We ran PBEsol on Ta2Zr2CN3 [P4/mmm] (at 8 GPa) and found that its DOS near E_F (about ±0.2 eV) is 0.342 states/eV per atom.
We ran LAK on MgLa₂O₄ [I4/mmm] (+0.8% equibiaxial strain in (001)) and found that its total energy per atom referenced to zero strain is 1.009 meV atom⁻¹ and its half-trace of the in-plane stress tensor (compression negative) is 1.867 GPa.
We ran CHGNet 0.3.0 (machine-learned potential) on L12 Fe₃Pt and found that its average volume per atom is 13.0 Å³ per atom. In the lab, Fe3Pt (Pm-3m) shows a volume of 14.49 Å³/atom (diffraction).
We ran LAK on AgNi₂Al [F-43m] (under an applied pressure of 3 GPa) and found that its average volume per atom is 13.2 Å³ per atom.
We ran LAK on In5P4As [R3m] (+6.75% shear strain between [0001] and [1-100]) and found that its CBM effective mass is 0.08 m0.
We ran PBE+D3(BJ) on CdHgZnTe₃ [P3m1] and found that its CBM effective mass is 0.03 m0.
We ran PBE on tetragonal PbTiO₃ (+2% equibiaxial strain in (110)) (remark: doubtful: it relaxed to a cell whose proportions differ from the given one's by over 8%) and found that its CBM effective mass is 1.02 m0.
We ran HSE06 on beta-CuBr and found that its theoretical band gap is 2.20 eV. Measurements on CuBr (F-43m) find a band gap of 3.08 eV.
We ran PBEsol on Mg3Se2S [Cmc21] and found that its theoretical minimum vertical band gap is 2.732 eV.
We ran PBEsol on K₂CoPtF₆ [P4/mmm] and found that its average volume per atom is 14.7 Å³ per atom.
We ran PBEsol on Pd₂GeSi [P2₁/m] and found that its DOS near E_F (about ±0.2 eV) is 0.306 states/eV per atom.
When CoNiSnSi [P4mm] (-1% equibiaxial strain in (001)) is calculated with LDA (remark: doubtful), the DOS near E_F (about ±0.2 eV) is 0.526 states/eV per atom and the half-trace of the in-plane stress tensor (compression negative) is -1.094 GPa.
When TiNb₂TaSi₄ [Pmm2] is calculated with PBE, the theoretical band gap is 0.00 eV.
We ran PBEsol on In₅GaBi₆ [P-4m2] and found that its average volume per atom is 28.5 Å³ per atom.
We ran TPSS on KNiPS₄ [P4₂/mnm] (+2% equibiaxial strain in (001)) (remark: doubtful) and found that its orientationally averaged effective hole mass (harmonic average) is 4.697 m0.
When stishovite (SiO₂) is calculated with PBE, the average volume per atom is 8.0 Å³ per atom. When it is measured, the volume is 7.77 Å³/atom (diffraction).